1. CdCuSi3As5 in No. 1: a calculation of effective masses (r2SCAN on HSE06's structure, without spin-orbit coupling) mean hole effective mass mh* 0.33 mₑ, DOS effective mass of electrons mde 0.37 mₑ, m*e along the lightest axis 0.13 mₑ, maximum directional electron effective mass 0.68 mₑ, splitting between the lowest and next conduction bands at the conduction band minimum 1.28 eV, DOS effective mass md* for holes 0.56 mₑ
2. Ti3K2O7 in No. 11: HSE06 theoretical minimum direct energy gap 4.83 eV
3. half-Heusler TiFeTe, compare: mixture: RPBE volume calculated with the RPBE functional 17.33 Å³ per atom, formation energy computed using the RPBE functional -0.434 eV/atom
4. Li2HF in No. 164: r2SCAN mass density 1.50 g/cm^3, cohesive energy of the solid 3.38 eV/atom
5. Cu4NaS4 in No. 164: r2SCAN+rVV10 mass density 4.55 g/cm^3, energy above the convex hull of competing phases 7 meV atom⁻¹, cohesive energy of the solid 3.80 eV/atom, electronic density of states at the Fermi level N(EF) 0.25 per eV per atom
6. MgCu2-type Fe2Zr: r2SCAN maximum local magnetic moment 2.51 Bohr magnetons, magnetic polarization J 0.93 T, magnitude of the spin polarisation of the Fermi-level density of states 11 %, energy of the lowest non-ferromagnetic order relative to the ferromagnetic state 101 meV per magnetic atom; vs expt.: ordered moment 2.11 μB (single crystal, for Fe, 4.2 K, polarized and unpolarized neutron diffraction), net moment 1.05 μB/atom (at 4.2 K)
7. LiSrLuN2 in P3m1: r2SCAN, static, by perturbation theory powder-averaged static SHG coefficient 13.03 pm/V, largest static nonlinear optical coefficient d for parallel polarisations 19.94 pm/V
8. Al3GaBa in No. 107: PBEsol volume 22.3 Å³ per atom
9. MnNiTl2O6 in No. 146: r2SCAN+U DOS effective mass of electrons mde 0.21 mₑ, smallest vertical gap to the next band up among states near the conduction band edge 1.42 eV, m*e along the lightest axis 0.25 mₑ, maximum directional electron effective mass 0.36 mₑ, splitting between the lowest and next conduction bands at the conduction band minimum 2.11 eV, DOS effective mass md* for holes 3.93 mₑ
10. SnGeTe2 in No. 11: r2SCAN+rVV10 E_form -0.13 eV/atom
11. Ba3Ge4 in C2/m: r2SCAN magnetic moment 0.00 Bohr magnetons per atom
12. ThIrSi in P63/mmc: PBEsol mass density 12.40 g/cm^3, electronic density of states at the Fermi level N(EF) 0.83 per eV per atom
13. AgTeSe in No. 164: r2SCAN+rVV10 average 700–1350 nm optical absorption per particle volume for a small spherical nanoparticle in water 2.1 μm² per μm³, average 400–700 nm optical absorption per particle volume for a small spherical nanoparticle in water 8.7 μm² per μm³
14. V3CAs in No. 63: r2SCAN volume 12.0 Å³ per atom; vs expt.: volume 12.21 Å³/atom (diffraction)
15. Ge2ON2 in No. 36: r2SCAN+rVV10 highest Γ-point phonon frequency without LO–TO splitting 911 cm⁻¹, position of the strongest Raman peak between 120 and 400 cm⁻¹ 220 cm⁻¹, Raman efficiency of the most intense line between 120 and 400 cm⁻¹ 354.2 10⁻⁹ per cm and steradian, total Raman dS/dΩ (non-LO modes, 120–400 cm⁻¹) 485.6 10⁻⁹ per cm and steradian, Raman area ratio A_peak/A_total (strongest peak within 120–400 cm⁻¹ over full spectrum) 63 %
16. YLaSi2 in No. 63: r2SCAN E_form -0.80 eV/atom